First-principles data

Formula & Space group & Case & Functional & Remark & Result & measured \\
\hline
Cs2AuAsI6 & P4/mmm & P4/mmm order with 33% unlike pairs & DFT-PBEsol & - & volume 38 Å3/atom & - \\
cubic CaSe & #225 & - & PBE0 & - & calculated E$_{gap}$ 3.9 eV & band gap = 3.85 eV \\
brannerite-type ThTi$_2$O$_6$ & - & - & DFT-PBEsol & without LO-TO splitting & highest Γ-point phonon frequency 751 cm-1 & highest zone-centre phonon = 765 cm⁻¹ (brannerite (monoclinic), ceramic, Raman spectroscopy) \\
trigonal TiO$_2$ & #154 & - & DFT (r2SCAN) & - & calculated min. direct gap 3.941 eV & TiO2 (anatase, I41/amd): smallest direct gap = 3.5 eV \\